DFT results

HSEsol gives Ga4Pt5Mn (P4/mmm, no. 123) a net magnetic moment μ of 0.5 μ_B/atom.
PBEsol predicts that MnO (Cm, no. 8) (external pressure of 4 GPa) has a net magnetic moment μ of 0.0 μ_B/atom.
PBEsol predicts that Ga2Ru4MnMg (P4/mmm, no. 123) (external pressure of 5 GPa) has a net magnetic moment μ of 0.3 μ_B/atom.
PBEsol+SOC gives NiOs2W (P4/mmm, no. 123) (in the WFe2Ni lattice) a net magnetic moment μ of 0.0 μ_B/atom.
HSE06 gives CoIrTi2 (R-3m, no. 166) a net magnetic moment μ of 0.0 μ_B/atom.
PBEsol gives NiPt (R-3m, no. 166) (collinear AFM, moments changing sign from one (10-11) plane to the next) a net magnetic moment μ of 0.0 μ_B/atom. As measured, NiPt (disordered, Fm-3m) has a saturation moment per atom of 0.25 μB (disordered, vibrating sample magnetometer).
r2SCAN gives PtCo2 (P-3m1, no. 164) ((0001) in-plane biaxial strain of -1%) a net magnetic moment μ of 1.4 μ_B/atom.
HSE12s predicts that Mn4BaO7 (P63/m, no. 176) (remark: not the ground state) has a net magnetic moment μ of 1.3 μ_B/atom.
PBEsol predicts that NpH3 (P-3m1, no. 164) ((0001) in-plane biaxial strain of +2.4%) has a net magnetic moment μ of 0.0 μ_B/atom.
revTPSS predicts that Co3PO8 (R-3m) (at 20 GPa) has a net magnetic moment μ of 0.2 μ_B/atom.
r2SCAN predicts that Co5Si3 (Cmmm, no. 65) has a net magnetic moment μ of 0.2 μ_B/atom.
optPBE-vdW gives Co4NbTi (F-43m, no. 216) a net magnetic moment μ of 0.2 μ_B/atom.
SOGGA gives AlRhCo (F-43m, no. 216) (in the CoCuAl lattice) a net magnetic moment μ of 0.6 μ_B/atom.
LDA predicts that Cd2GaFe3 (P4/mmm, no. 123) (remark: doubtful: it relaxed to a cell whose proportions differ from the given one's by over 8%) has a net magnetic moment μ of 1.0 μ_B/atom.
AM05+SOC gives Hg3MnSe4 (P-43m, no. 215) a net magnetic moment μ of 0.6 μ_B/atom.
HSE06 predicts that Pt3Co4Fe3 (P3m1, no. 156) has a net magnetic moment μ of 1.8 μ_B/atom.
r2SCAN predicts that Cu4Ni3Co (P-4m2, no. 115) has a net magnetic moment μ of 0.4 μ_B/atom.
BEEF-vdW predicts that Al2PtNiCo3Ti3 (Cm, no. 8) (-3.6% [010] uniaxial strain) has a net magnetic moment μ of 0.2 μ_B/atom.
rMS-RPBEl gives AuFe4GeC2 (P-6m2, no. 187) a net magnetic moment μ of 0.7 μ_B/atom.
r2SCAN gives Cr4FeAl5 (P4/mmm) a net magnetic moment μ of 1.3 μ_B/atom.
LDA gives MnSn2Se3S3 (Cm, no. 8) a net magnetic moment μ of 0.3 μ_B/atom.
HSE06 predicts that CdPt4U (F-43m, no. 216) (remark: not the ground state) has a net magnetic moment μ of 0.3 μ_B/atom.
BEEF-vdW predicts that GaCo6MgC2 (Fm-3m, no. 225) has a net magnetic moment μ of 0.1 μ_B/atom.
r2SCAN predicts that CrMn2Si (I4/mmm, no. 139) (remark: doubtful: it relaxed to a cell whose proportions differ from the given one's by over 8%) has a net magnetic moment μ of 0.5 μ_B/atom.
PBEsol predicts that Co4NiCu (P-6) has a net magnetic moment μ of 1.2 μ_B/atom.
PBEsol predicts that Co4MnTi (F-43m, no. 216) ((001) plane strained biaxially by +3%, remaining dimensions unchanged) has a net magnetic moment μ of 1.4 μ_B/atom.
PBEsol+SOC gives IrCo2 (Fd-3m) a net magnetic moment μ of 1.4 μ_B/atom.
r2SCAN gives SnNi9Fe2 (P4/mmm, no. 123) a net magnetic moment μ of 0.9 μ_B/atom.
PBEsol predicts that Ag2NiPd9 (P4/mmm, no. 123) ((001) in-plane biaxial strain of -1%) (remark: doubtful: the k-mesh, or the interpolation on it, may be too coarse) has a net magnetic moment μ of 0.1 μ_B/atom.
BEEF-vdW gives IrRhCoCu (P3m1) (spins parallel) a net magnetic moment μ of 0.8 μ_B/atom.
PBEsol+U gives PbHgDy (F-43m, no. 216) a net magnetic moment μ of 1.5 μ_B/atom.
optB86b-vdW+U predicts that CrCl3 (Pm-3m) has a net magnetic moment μ of 0.7 μ_B/atom. In the lab, CrCl3 (rhombohedral low-temperature phase, R-3) shows a saturation moment per atom of 0.75 μB (in a saturating field, 2 K, magnetization).